First-principles data

In experiments on AgInS2 (I-42d), the density is 5 g/cm³ (chalcopyrite, low-temperature form). chalcopyrite AgInS2 (space group I-42d) was studied in r2SCAN+rVV10, where its density equals 4.91 g/cm³, its energy above competing phases equals -10 meV/atom and its cohesive energy equals 3.55 eV/atom.

ordered Mg0.5Hg0.5SiP2 (space group No. 82) was studied in r2SCAN, where its volume equals 21.0 Å³/atom.

Interstitial Si in TaNi6Al (space group P63/mmc) was studied in r2SCAN (remark: with the framework broken), where its binding energy of one added Si atom equals -2.77 eV.

Within the study of doping limits (r2SCAN+rVV10, against HSE06's band edges), Cu2CdSnTe3S (space group No. 8) is found to have a n-type doping limit below the conduction-band bottom of 0.28 eV and a p-type doping limit above the valence-band top of -0.04 eV.

Within r2SCAN+rVV10, Hg7In32MoSe24 (space group No. 1) is found to have an energy of formation of -0.38 eV/atom.

Within r2SCAN, MgAuZn2 (space group I4/mmm) is found to have a shear modulus of 40 GPa and a Young's modulus of 105 GPa.

a (20-1)-oriented Ir3Ge4 surface (space group No. 12) was studied in r2SCAN, where its work function equals 4.60 eV.

Sr2ZnSn3 (space group P63/mmc) was studied in r2SCAN, where its volume equals 30.5 Å³/atom.

Within r2SCAN+rVV10, Ca2PO3N (space group No. 62) is found to have a depth of the self-trapped hole's level of 1.89 eV and a hole self-trapping energy of 0.708 eV.

Within the study of adsorption in BEEF-vdW (on RPBE's structures), a (311)-oriented TaRuB surface (space group No. 51) (slab: large) is found to have a spread of the adsorption energy of H over BEEF-vdW's ensemble of 0.07 eV, a spread of the adsorption energy of N over BEEF-vdW's ensemble of 0.24 eV and a spread of the adsorption energy of H less that of N over BEEF-vdW's ensemble of 0.26 eV.

In experiments on LaRu4Sb12 (Im-3), the band gap is 0 eV (a metal, no gap). Within r2SCAN, skutterudite LaRu4Sb12 is found to have a calculated band gap of 0.00 eV.

Within r2SCAN+rVV10, MgBe2Te3 (space group No. 36) is found to have a bulk modulus of 52 GPa.